| Compound | Space group | System | Theory | V/N [Å³/atom] | lab value |
|---|---|---|---|---|---|
| Cr₂O₆U | P3̄1m | - | r2SCAN meta-GGA | 11.1 | volume = 11.07 Å³/atom (diffraction) |
| CaCuP | P63/mmc | - | r2SCAN meta-GGA | 18.3 | - |
| fcc rhodium monohydride | - | no spin | r2SCAN meta-GGA | 8.1 | - |
| CF₄MgN₂NaSc | Pnma | - | r2SCAN meta-GGA | 13.1 | - |